DFT results

When rhombohedral Mn2SSe [R-3m, #166] (FM ordering) is calculated with GGA-PBE, the volume is 17.8 Å3/atom.
When trigonal PbSi4C5 [P3m1, #156] is calculated with PET-OMat-S (machine-learned potential), the volume is 11.9 Å3/atom.
When tetragonal zinc indium selenide [I-4, #82] is calculated with PBE+D4, the volume is 26.9 Å3/atom. In the lab, ZnIn2Se4 (I-4) shows a volume of 26.60 Å³/atom (diffraction).
We ran PBE+D3(BJ) on trigonal Ga4SeS3 [P3m1, #156] ((0001) plane strained biaxially by -1.6%) and found that its volume is 21.9 Å3/atom.
When hexagonal strontium titanium oxide [P6_3/mmc, #194] ((0001) plane strained biaxially by +1.2%) is calculated with GGA-PBEsol, the volume is 12.4 Å3/atom. Experimentally, unstrained SrTiO3 (Pm-3m) has a volume of 11.85 Å³/atom (diffraction).
When trigonal MgPb5Se3Te3 [P3m1, #156] is calculated with PBE+D3(BJ), the volume is 39.2 Å3/atom.
We ran GGA-PBE on Ba2ZrPbO6 [P4/mmm] and found that its volume is 15.8 Å3/atom.
When tetragonal Li2SrTaNbO7 [I4mm, #107] (under uniaxial strain of -1% in the [001] direction) is calculated with GGA-PBEsol, the volume is 11.7 Å3/atom.
We ran GFN1-xTB (tight binding) on orthorhombic IrRu3O8 [Cmmm, #65] and found that its volume is 10.8 Å3/atom.
When hexagonal MoCrS4 [P-6m2, #187] ((0001) plane strained biaxially by +2.4%) is calculated with DFT-LDA, the volume is 16.6 Å3/atom.
We ran GGA-PBE on rhombohedral ScInO3 [R32, #155] and found that its volume is 12.5 Å3/atom.
When vacancy-ordered double perovskite cesium hexachlorostannate(IV) ((001) plane strained biaxially by -1.2%) is calculated with vdW-DF-cx, the volume is 30.6 Å3/atom. In the lab, unstrained Cs2SnCl6 (Fm-3m) shows a volume of 30.78 Å³/atom (diffraction).
When monoclinic Zn4S3O [Cm, #8] ((010) plane strained biaxially by +2.4%) is calculated with PBE+D3(BJ), the volume is 17.9 Å3/atom.
We ran GGA-PBEsol on trigonal PbSi5C5Sn [P3m1, #156] and found that its volume is 13.9 Å3/atom.
We ran GGA-PBEsol on cubic NiPt [Pm-3m, #221] (P = 1.5 GPa) and found that its volume is 12.7 Å3/atom.
When Cd3SeTe2 [Imm2] is calculated with PET-MAD-S 1.6 (machine-learned potential), the volume is 33.0 Å3/atom.
When rhombohedral ScAl3O6 [R32, #155] (R32-ordered, unlike-pair fraction 38%) is calculated with GGA-PBEsol, the volume is 9.3 Å3/atom.
We ran MACE-MPA-0 (machine-learned potential) on cubic SbNa3 and found that its volume is 26.3 Å3/atom. As measured, SbNa3 (P63/mmc) has a volume of 29.48 Å³/atom (diffraction).
When hexagonal TaNbN2 [P-6m2, #187] is calculated with r²SCAN, the volume is 10.8 Å3/atom.
We ran CHGNet 0.3.0 (machine-learned potential) on NaBi [P4/mmm] (at 1.5 GPa) and found that its volume is 28.0 Å3/atom.
When cubic SrPb3 [Pm-3m, #221] ((111) plane strained biaxially by +1%) is calculated with r²SCAN, the volume is 31.9 Å3/atom. Experimentally, unstrained SrPb3 (P4/mmm) has a volume of 30.84 Å³/atom (diffraction).
We ran GGA-PBEsol on tetragonal CaIn2Si2 [P4mm, #99] and found that its volume is 27.1 Å3/atom.
When GeSi4C4Sn [P3m1] (-0.8% biaxial strain in the (11-20) plane) is calculated with GFN1-xTB (tight binding), the volume is 13.3 Å3/atom.
When monoclinic Al8As7Sb [Pm, #6] is calculated with r²SCAN, the volume is 23.6 Å3/atom.
We ran GGA-PBEsol on In2BPSb2 [Imm2] and found that its volume is 25.2 Å3/atom.
When orthorhombic Ga3PAs2 [Pmm2, #25] ((100) plane strained biaxially by +1%) is calculated with GFN1-xTB (tight binding), the volume is 23.8 Å3/atom.
When ReMoO6 [P4mm] is calculated with r²SCAN, the volume is 13.5 Å3/atom.
We ran GGA-PBEsol on hexagonal K5AgTe3 [P-62m, #189] and found that its volume is 42.6 Å3/atom.
When orthorhombic VNiCu [Imm2, #44] (under uniaxial strain of +3% in the [001] direction) is calculated with DFT-LDA, the volume is 11.1 Å3/atom.
We ran GGA-PBEsol on tetragonal SnGeO4 [P-42_1m, #113] and found that its volume is 10.8 Å3/atom.
When Al2CS [R3m] (+1% uniaxial strain along [11-20]) is calculated with DFT-LDA, the volume is 15.1 Å3/atom.
We ran GGA-PBEsol on tetragonal dysprosium niobate [I4_1/amd, #141] and found that its volume is 14.4 Å3/atom.